When BaSi5PN9 (Cm) is calculated with r2SCAN, the net spin moment is 0.00 μ_B/atom.
We ran r2SCAN on Fe2Ni3Pt3 (Pmmm) and found that its net spin moment is 1.30 μ_B/atom.
When BaC4O4 (I4/mcm) is calculated with r2SCAN, the net spin moment is 0.00 μ_B/atom.
We ran r²SCAN+rVV10 on LiZrPdAl (F-43m) and found that its net spin moment is 0.00 μ_B/atom.
We ran rev-vdW-DF2 on BaLuAuSe3 (Cmcm) and found that its net spin moment is 0.00 μ_B/atom.
When NaCl-type terbium nitride is calculated with r2SCAN (remark: 4f moments left out), the net spin moment is 0.00 μ_B/atom. Experimentally, it has a saturation moment per atom of 4.25 μB (low-temperature saturation moment).
We ran r²SCAN+U on Al3MoO6 (R32) and found that its net spin moment is 0.00 μ_B/atom.
When RhSbTe3 (Pnma) is calculated with PBE, the net spin moment is 0.00 μ_B/atom.
When Cr2VO7 (P2_1) is calculated with r²SCAN+U, the net spin moment is 0.00 μ_B/atom.
When strontium aluminum fluoride (SrAlF5) (P2_12_12_1) is calculated with r2SCAN, the net spin moment is 0.00 μ_B/atom.
When Ba6Bi2AsN (Fm-3m) is calculated with r²SCAN+rVV10, the net spin moment is 0.00 μ_B/atom.
We ran r²SCAN+U on CsCr2F5 (Cmmm) and found that its net spin moment is 0.00 μ_B/atom.
When Mn2HF3 (Amm2) is calculated with r²SCAN+U, the net spin moment is 0.00 μ_B/atom.
We ran r²SCAN+U+rVV10 on TlW2Cl7 (P42/mmc) and found that its net spin moment is 0.00 μ_B/atom.
We ran r2SCAN on LiLu2NbO6 (R3) and found that its net spin moment is 0.00 μ_B/atom.
When Th2Be (I4/mcm) is calculated with r2SCAN, the net spin moment is 0.00 μ_B/atom.